First-principles data

At the r²SCAN level, EuFe2Ge2 in I4/mmm shows a compression modulus of 87 GPa.
At the r²SCAN+rVV10 level, Na2AgAs in Cmcm shows a magnetization M of 0.00 Bohr magnetons per atom.
According to GGA-PBE, TaEu2K3O6 in C2/m, #12 has a largest atom-resolved magnetic moment of 6.57 μB, a volume magnetization μ0M of 0.83 T and an energy of the lowest non-ferromagnetic order relative to the ferromagnetic state of 3 meV per magnetic atom.
At the r²SCAN level, CoRbO2 in I-42d, #122 shows an average volume per atom of 15.9 Å3/atom.
At the r²SCAN+U level, K4Mn3F12 in I4/mmm shows a density of 3.24 g/cm3 and a decomposition energy (negative if stable) of 30 meV/atom.
At the r²SCAN+U level, MoAgF8 in P21, #4 shows a largest atom-resolved magnetic moment of 0.47 μB, a volume magnetization μ0M of 0.00 T and an energy of the lowest non-ferromagnetic order relative to the ferromagnetic state of -60 meV per magnetic atom.
At the r²SCAN level, BiTeI in P3m1, #156 shows a r2SCAN electronic dielectric constant of 10.47. When it is measured, the electronic permittivity is 19 (in the basal plane).
According to HSE, AcLa3O4Cl4 in Pmm2, #25 has a theoretical smallest direct band-gap energy Eg,dir of 5.80 eV, a density of 5.86 g/cm3 and a decomposition energy (negative if stable) of 3 meV/atom.
According to r²SCAN, Rb2Ba(O2)2 in I-42d has an average volume per atom of 21.5 Å3/atom.
At the r²SCAN level, CaSe in P63/mmc, #194 shows a formation energy from the elements of -2.25 eV atom⁻¹. Measurements on CaSe (Fm-3m) find a formation enthalpy of -88 kcal/mol (298 K).
At the r²SCAN+rVV10 level, InTl2Br3 in Cmcm, #63 shows an average volume per atom of 32.4 Å3/atom.
According to GGA-PBE, Si(CN2)2 in P-4n2 has a density of 1.27 g/cm3 and an E_coh per atom of 6.08 eV atom⁻¹.
According to GGA-PBE, TeO3 in Pnna, #52 has a formation energy from the elements of -0.75 eV atom⁻¹. In experiments on TeO3 (R-3c), the formation enthalpy is -348 kJ/mol (298 K).
At the r²SCAN level, Zr2N2Se in P63/mmc, #194 shows a r2SCAN electronic dielectric constant of 9.34.
At the r²SCAN, on the structure from r²SCAN+rVV10 level, Ag2K2SiS4 in Fddd, #70 shows a high-frequency dielectric constant calculated with r2SCAN of 4.56.
According to r²SCAN+rVV10, rutile TiO2 in P42/mnm has a formation energy from the elements of -3.37 eV atom⁻¹. Experiment gives it a formation enthalpy of -218 kcal/mol (rutile, 298 K).
According to r²SCAN, Hf9C8 in P-3m1, #164 has a density of 12.59 g/cm3, an E_coh per atom of 7.97 eV atom⁻¹ and a DOS at the Fermi level of 0.34 per eV per atom.
According to r²SCAN, AlBaBO4 in I-4, #82 has a density of 4.14 g/cm3 and an E_coh per atom of 6.40 eV atom⁻¹.
At the r²SCAN level, Sr2GeTcO6 in P2/c shows an average volume per atom of 11.7 Å3/atom.
According to r²SCAN+rVV10, alpha-quartz GeO2 in P3121 has a magnetization M of 0.00 Bohr magnetons per atom.
At the r²SCAN level, Cu2PaGe2 in C2/m, #12 shows an average volume per atom of 16.9 Å3/atom.
At the r²SCAN level, SrAu2Al2 in P4/nmm shows a compression modulus of 83 GPa.
At the r²SCAN level, WMg3O6 in R-3, #148 shows a formation energy from the elements of -2.75 eV atom⁻¹.
According to r²SCAN+U, A-site-ordered perovskite Fe4Cu3SrO12 has a density of 5.72 g/cm3, a decomposition energy (negative if stable) of 38 meV/atom and a DOS at the Fermi level of 0.22 per eV per atom.